Calculations on Ag3 Co3 Cu1 Rh1 (space group P-4m2) with MACE-MPA-0 (machine-learned potential) yield a formation energy per atom of 0.34 eV/atom.
Calculations on Cd1 K1 O2 Rb1 (space group I4mm) (+1.5% biaxial strain parallel to (001)) with revTPSS yield a hole eff. mass (directional harmonic avg.) of 2.287 m_0, a strain energy of 0.950 meV atom⁻¹ and a mean in-plane stress σ∥ (positive = tensile) of 0.536 GPa.
Calculations on FeAl (space group Pm-3m) with r²SCAN yield a D(E) averaged from about 0.2 eV below to about 0.2 eV above EF of 1.058 states/eV per atom, an average Fermi velocity of 3.110 10⁵ m/s, a spin polarization ratio near the Fermi energy of -82.26 % and a maximum atom-resolved spin moment of 0.876 μ_B. In experiments on it, the ordered moment is 0 μB (for Fe).
With r²SCAN, we obtain for Cu2 Ga2 La1 (space group P4/nmm) (with the lattice vectors of SrCu2Ga2) a compression modulus of 83 GPa.
With HSE06, we obtain for Ga2 Se6 Zn3 (space group R3) (+1% biaxial strain parallel to (10-10)) a calculated energy band gap of 2.21 eV.
With r2SCAN+D3(BJ), we obtain for Mg1 O4 Sn3 (space group P4mm) (external pressure of 0.5 GPa) an average electron effective mass of 0.44 m_0.
Calculations on Mo1 Se1 Sn1 Te3 (space group P-6m2) with r2SCAN+rVV10 yield an average volume per atom of 27.2 Å³ per atom.
With HSE06@PBE, we obtain for a sheet of SnS2 (+2.4% biaxial strain in its plane) a calculated Eg^dir of 2.664 eV.
With HISS, we obtain for Cl3 F1 Mg1 Tl2 (space group Immm) a calculated energy band gap of 3.60 eV.
Calculations on Fe2PtAgNi4 (space group P4/mmm) with r²SCAN (remark: without LO-TO splitting) yield a highest Γ-point phonon frequency of 256 cm^-1.
With RPA@r2SCAN, we obtain for Mo2 Ni3 Ru3 (space group P-6m2) a formation energy per atom of -0.04 eV/atom.
Calculations on Ag1 Fe2 Sb1 Te4 (space group Aem2) (+1.2% biaxial strain parallel to (001)) with SevenNet-0 (machine-learned potential) yield an average volume per atom of 31.2 Å³ per atom.
With r2SCAN+rVV10, we obtain for C10H24N2NiO6 (space group C2) (external pressure of 2 GPa) a maximum atom-resolved spin moment of 1.679 μ_B.
Calculations on Na2 S3 Si1 (space group C2/m) with r²SCAN yield an average electron effective mass of 0.72 m_0.
Calculations on F6 Hg1 V1 (space group R-3) with r²SCAN yield a calculated energy band gap of 0.00 eV.
Calculations on Nb1 Se1 Ta1 (space group P4mm) with rVV10 yield a lowest ω_opt(Γ) (< 0 if imaginary) of 47.67 cm^-1.
Calculations on Ru1 Y1 (space group P63/mmc) with WC yield a D(E) averaged from about 0.2 eV below to about 0.2 eV above EF of 0.430 states/eV per atom and an average Fermi velocity of 6.448 10⁵ m/s.
Calculations on Mg2 P2 Pd5 (space group P4/mmm) with r2SCAN+rVV10 yield an average volume per atom of 15.2 Å³ per atom.
With r²SCAN, we obtain for Pd3 Sc2 Y1 (space group P4/mmm) (+0.8% biaxial strain parallel to (001)) (remark: doubtful) a strain energy of 1.364 meV atom⁻¹.
Calculations on Co2 O1 (space group Pnnm) (with the lattice vectors of Co2N) with PBEsol yield an average nearest-neighbor distance ⟨dNN⟩ of 1.801 Å and an average O-site bond length (6 nearest neighbors) of 1.896 Å.
With MACE-MPA-0 (machine-learned potential), we obtain for Ba1 O8 P2 Se1 (space group C2/m) an average volume per atom of 14.6 Å³ per atom.
With PBEsol+D3(BJ), we obtain for Cs1 H1 (space group Fm-3m) (with the lattice vectors of RbH) a Poisson's ratio (Hill) of 0.283, a polycrystalline longitudinal sound velocity of 2.731 km/s, a transverse wave speed cT in a polycrystalline solid of 1.503 km/s and a Debye temperature derived from elastic moduli of 172.3 K.
With HSE03, we obtain for Ga3 Ti1 (space group Pm-3m) a compression modulus of 101 GPa.
With BLYP, we obtain for CsCdCl2Br (space group P4/mmm) a compression modulus of 24 GPa.